Simulation summary

formula  space group  case  functional  remark  result  experimental value
BSeCl  Amm2, #38  uniaxially strained by +2% along [010], zero transverse strain  PET-OMAD-S+D3(BJ) (machine-learned potential)  doubtful: it relaxed to a cell whose proportions differ from the given one's by over 8%  strain-induced change in total energy 0.444 meV atom⁻¹; uniaxial stress (tension positive) 0.319 GPa  -
Cu2GeTe3  Imm2  -0.75% uniaxial strain along [001]  PET-OMat-S (machine-learned potential)  -  lowest zone-center optical phonon frequency (negative if imaginary) 44.33 cm⁻¹  -
Mg₂Cd₃S₃Se₂  R3m, #160  -  PBEsol  doubtful  average high-frequency dielectric constant 5.884; directionally averaged long-wavelength refractive index 2.426  -
ScRhNiHg  F4̄3m, #216  -  r²SCAN  -  DOS near EF (about ±0.2 eV) 0.599 states/eV per atom; Fermi-surface average of vF 3.445 10⁵ m/s  -
RbNaSe  P4/nmm  -  r²SCAN  -  mean atomic volume 31.0 A^3/atom  -
BaSr₂Zn₃O₆  C2, #5  P = 6 GPa  PBEsol  -  mean atomic volume 14.6 A^3/atom  -
KGaGeS₄  I4̄, #82  at the lattice parameters of KGaSnS₄  r²SCAN  -  computed minimum direct band gap 3.074 eV  -
Hf₃SnO₈  P4̄3m, #215  -  DD-r2SCANH  -  computed band-gap energy 6.63 eV  -
D019 Fe₃Ga  -  biaxially strained by +1.6% in the (101̄0) plane, cell otherwise fixed  HSE06  -  net magnetization 2.21 μB per atom  -
hexagonal ZnTiO₃  -  biaxially strained by +1.2% in the (0001) plane  PBEsol+DMFT  -  maximum long-time d-shell magnetic moment in the paramagnetic phase 0.030 μ_B; max. instantaneous d moment 1.169 μ_B  -
AlGa₃Se₄  C2, #5  -  r2SCAN+D4  -  lowest zone-center optical phonon frequency (negative if imaginary) -96.28 cm⁻¹; average high-frequency dielectric constant 9.028; directionally averaged long-wavelength refractive index 3.005  -
B₂NP  P3m1, #156  biaxially strained by +3% in the (112̄0) plane, cell otherwise fixed  GFN1-xTB (tight binding)  -  strain-induced change in total energy 27.85 meV atom⁻¹; mean in-plane stress σ∥ (positive = tensile) 15.57 GPa  -
RbK₃Na₂As₂  P3m1, #156  uniaxial strain ∥ [112̄0]: -2%  HSE06  -  mean atomic volume 33.3 A^3/atom  -
MgTe  Fm3̄m, #225  biaxially strained by +1.5% in the (001) plane  TASK  -  computed band-gap energy 2.23 eV  unstrained MgTe (F-43m): band gap = 3.6 eV
Rb₂CdZnBi₂  P6̄m2, #187  -  PBEsol  without LO-TO splitting  ω_max(Γ) 159 cm⁻¹  -
Ca₆GeO₈  Fm3̄m, #225  -  DD-r2SCANH  -  computed band-gap energy 5.77 eV  -
Ga5P2Sb3  Imm2  -  r²SCAN  -  crystallographic density Dx 5.139 g/cm3; mean nearest-neighbor separation 2.457 Å; lattice parameter along the a axis 4.143 Å; cell parameter along the b axis 20.67 Å; lattice constant c 5.855 Å; mean distance d_avg of the 4 nearest atoms from the Ga site 2.540 Å  -
Au4TeSe  P4mm  -  vdW-DF3-opt1  -  C33 31.81 GPa; C44 6.71 GPa; max. Γ phonon freq. (computed cell) 208.6 cm⁻¹; VRH Poisson's ratio 0.315  -
RbMgAgTe₂  I4̄m2, #119  -  HSE06  -  computed band-gap energy 2.33 eV  -
Ba4Cl3FAt4  I-42m  -  PET-MAD-S 1.6+D3(BJ) (machine-learned potential)  -  lowest zone-center optical phonon frequency (negative if imaginary) 31.34 cm⁻¹  -
NaAgCaPbCl₆  R3, #146  -  LDA  -  mean atomic volume 25.1 A^3/atom  -
YGaSi₂O₇  C2, #5  -  PBEsol  -  static dielectric constant κ 10.7  -
AgCl₃  R3̄m, #166  -  r²SCAN  -  computed band-gap energy 0.88 eV  -
ScCo₂In  Fm3̄m, #225  -  optB86b-vdW  -  bulk modulus B0 144 GPa  -